At the HISS level, orthorhombic Pt3FeB2 (space group Fmm2, orthorhombic) shows a net spin moment of 0.6 μ_B/atom.
At the HSEsol level, tetragonal AlAuTe2 (space group I-42d, tetragonal) shows a theoretical minimum vertical band gap of 1.041 eV.
According to r²SCAN, orthorhombic GaIn5Sb6 (space group C222, orthorhombic) has a lowest zone-center optical phonon frequency (negative if imaginary) of 41.12 cm⁻¹, a κl,avg (300 K) of 11.12 W/(m K) and an average κL at room temperature (isotopically pure) of 11.17 W/(m K).
According to PBEsol+DMFT, tetragonal Co3Mo (space group I4/mmm, tetragonal) has a largest persistent d-electron local moment in the paramagnet of 0.473 μB, a highest instantaneous on-site magnetic moment of the d electrons of 1.756 μB and a quasiparticle mass enhancement of 1.627.
According to r²SCAN, InSbF6 (space group C2/m) (+2.25% shear strain between [100] and [010]) (remark: without LO-TO splitting) has a highest Γ-point phonon frequency of 549 cm⁻¹.
According to LDA, hexagonal MoZnN2 (space group P6_3/mmc, hexagonal) ((10-10) in-plane biaxial strain of -0.75%) has a theoretical minimum vertical band gap of 1.620 eV.
According to HSE, rhombohedral BiSr2SbO6 (space group R-3, rhombohedral) has a crystal density of 6.784 g/cc, a mean distance to the closest neighbouring atom of 2.127 Å, a lattice constant a of 5.988 Å, a cell length c of 14.24 Å and an average Sr-site bond length (3 nearest neighbors) of 2.497 Å.
According to PBEsol on HSE06 bands+SOC, GaAlN2 (space group R3m) (+2.4% biaxial strain in the (0001) plane) has a mean mobility of electrons over crystal directions at room temperature of 1323 cm² V⁻¹ s⁻¹, a 300 K electron mobility averaged within the strain plane of 1418 cm² V⁻¹ s⁻¹, a mobility of electrons along the normal to the strained plane at room temperature of 1131 cm² V⁻¹ s⁻¹, a directionally averaged hole mobility at room temperature of 34.99 cm² V⁻¹ s⁻¹, an average hole drift mobility in the plane of strain at room temperature of 34.72 cm² V⁻¹ s⁻¹ and a hole mobility perpendicular to the strained plane at room temperature of 35.53 cm² V⁻¹ s⁻¹. Experimentally, Al0.5Ga0.5N (alloy, P63mc) has an electron mobility of 74 cm²/(V s) (film, 4.4e+18 carriers per cm³, n-type, Si-In co-doped). Experimentally, Al0.5Ga0.5N (alloy, wurtzite, P63mc) has a hole mobility of 2.7 cm²/(V s) (film, 2.2e+17 carriers per cm³, p-type, Mg-doped, on AlN/sapphire template).
According to GGA-PBEsol, tetragonal Pb2Mn (space group I4/mcm, tetragonal) has a DOS within ~0.2 eV of EF of 0.676 states/eV per atom and a maximum spin magnetic moment on a single atom of 3.519 μB.
At the GGA-PBEsol level, Cd2Zn3Te5 (space group I-4m2) (+1.2% shear strain between [100] and [001]) shows a lowest zone-center optical phonon frequency (negative if imaginary) of 31.99 cm⁻¹.
At the MS-B86bl level, orthorhombic ZnMg2S2Te (space group Cmc2_1, orthorhombic) shows a cell volume per atom of 25 A^3/atom.
According to r²SCAN, PbTaO3 (space group Pm-3m) has a lowest zone-center optical phonon frequency (negative if imaginary) of 51.48 cm⁻¹.
At the SCAN+rVV10 level, CsSnCl3 (space group I4/mcm) shows a theoretical minimum vertical band gap of 1.104 eV. As measured, CsSnCl3 (cubic perovskite, Pm-3m) has a band gap of 2.83 eV (powder, 300 K, UV-visible diffuse reflectance).
According to r²SCAN, orthorhombic Pb3Rh5 (space group Cmmm, orthorhombic) (remark: without LO-TO splitting) has a highest Γ-point phonon frequency of 200 cm⁻¹.
According to HSE, Co4GeSi (space group P4/mmm) (remark: doubtful; without LO-TO splitting) has a highest Γ-point phonon frequency of 490 cm⁻¹.
At the revTPSS level, orthorhombic ordered In0.5Al0.5P0.5Sb0.5 (space group P222_1, orthorhombic) shows a directionally averaged hole effective mass (harmonic mean) of 0.145 mₑ.
According to r²SCAN, tetragonal CaBaSb (space group P4/nmm, tetragonal) has a ΔEf of -1.0 eV atom⁻¹.
According to HSE, zinc-blende GaN has a theoretical bandgap energy of 3.0 eV. In the lab, GaN (F-43m) shows a band gap of 3.28 eV (zincblende).
According to r²SCAN, monoclinic NiCuO2 (space group C2/m, monoclinic) ((001) in-plane biaxial strain of +1%) (remark: doubtful) has a lowest zone-center optical phonon frequency (negative if imaginary) of 147.7 cm⁻¹.
According to PET-OMat-S (machine-learned potential), HfTaW2Si2 (space group Fmm2) has a ΔEf of -0.4 eV atom⁻¹.
At the EAM (force field) level, tetragonal W2Ta3 (space group I4/mmm, tetragonal) shows a lowest zone-center optical phonon frequency (negative if imaginary) of 89.98 cm⁻¹.
According to GGA-PBEsol, orthorhombic Ta2NbHfGe2 (space group Cmcm, orthorhombic) (under an applied pressure of 2.5 GPa) has a theoretical bandgap energy of 0.0 eV.
According to HSE, LuZr4 (space group I4/m) (remark: without LO-TO splitting) has a highest Γ-point phonon frequency of 164 cm⁻¹.
According to GGA-PBEsol, rhombohedral ordered In0.5Ga0.5Sb (space group R3m, rhombohedral) has a cell volume per atom of 32 A^3/atom.
According to SevenNet-0 (machine-learned potential), monoclinic AlCa2F8 (space group C2/m, monoclinic) ([100], [010] shear strain component = +3%) has a lowest zone-center optical phonon frequency (negative if imaginary) of 74.11 cm⁻¹.
According to LDA, monoclinic MgGeN2O8 (space group C2/m, monoclinic) has a theoretical minimum vertical band gap of 2.106 eV.
According to r²SCAN+D3(BJ), tetragonal ordered ZnSn0.5Si0.5N2 (space group I-4, tetragonal) ((001) in-plane biaxial strain of -2%) has a cell volume per atom of 11 A^3/atom.
At the HSE level, tetragonal HgCs2GeSe4 (space group I-42m, tetragonal) (-3.6% axial strain along [110] at fixed cross-section) shows a theoretical minimum vertical band gap of 2.539 eV.
According to r²SCAN, tetragonal Cu2AgAsTe4 (space group I-42m, tetragonal) has a DOS within ~0.2 eV of EF of 0.208 states/eV per atom.
At the GGA-PBEsol level, tetragonal ordered Ba0.5Ca0.5NiSi (space group P4mm, tetragonal) shows a resistivity ρ at 300 K of 33 uOhm cm.
At the EAM (force field) level, tetragonal Al3Au4 (space group I4/mmm, tetragonal) ([110], [001] shear strain component = +5.4%) (remark: doubtful: it relaxed to a cell whose proportions differ from the given one's by over 8%) shows a strain energy of 4.708 meV per atom and a shearing stress of 1.606 GPa.
At the SevenNet-l3i5 (machine-learned potential) level, CsRbSn2O3 (space group R-3m) (at 4.5 GPa) shows a cell volume per atom of 22 A^3/atom.